Compound	Symmetry	System	Method	Remark	Static relative permittivity	measured
tetragonal TlCs₄Cl₅	I4, #79	+2.4% uniaxial strain along [100]	r2SCAN meta-GGA	-	8.9	-
wolframite-type TaGaO₄	P2/c, #13	-0.5% uniaxial strain along [100]	GGA-PBEsol	-	22.5	-
orthorhombic V₂O₅	Pmmn, #59	+3% biaxial strain in the (100) plane, other dimensions held	GGA-PBEsol	-	17.8	unstrained V2O5 (Pmmn): static permittivity = 13.8
cubic CaRaBaSO₆	F-43m, #216	-	r2SCAN+D3(BJ)	-	15.9	-
CaTl2I4	C2/m	at 2 GPa	GGA-PBEsol	-	14.4	-
rhombohedral PbIn₂SrCl₆	R3, #146	on the lattice of CaIn2PbCl6	GGA-PBEsol	-	13.4	-
tetragonal HfSrO₃	-	-	GGA-PBEsol	doubtful: two programs disagree under PBEsol	39.5	HfSrO3 (orthorhombic perovskite, Pnma): static permittivity = 26.2 (300 K, parallel-plate capacitance)
tetragonal LuSi₂NbO₈	I-4m2, #119	-	GGA-PBEsol	-	14.0	-
triclinic Hg₃GeO₄	P1, #1	-	r2SCAN+D3(BJ)	-	10.4	-
LaCuOTe	P4/nmm	-	r2SCAN+D3(BJ)-ATM	-	18.7	-
orthorhombic Al₃GaYN₅	Imm2, #44	+0.5% biaxial strain in the (100) plane	r2SCAN meta-GGA	-	10.3	-
trigonal ordered In₀.₃₇₅Ga₀.₆₂₅P	P3m1, #156	-	GGA-PBEsol	doubtful	13.0	-